crystal & symmetry & case & experiment & method & cell volume per atom [Å3/atom] \\
\hline
ordered Hf0.25Ti0.75O2 & C222 & at p = 16 GPa & - & GFN1-xTB (tight binding) & 9.5 \\
hcp Ca & P63/mmc & started as Cmcm & Ca (Fm-3m): volume 43.93 Å³/atom (298 K, diffraction) & DFT (PBE) & 41.0 \\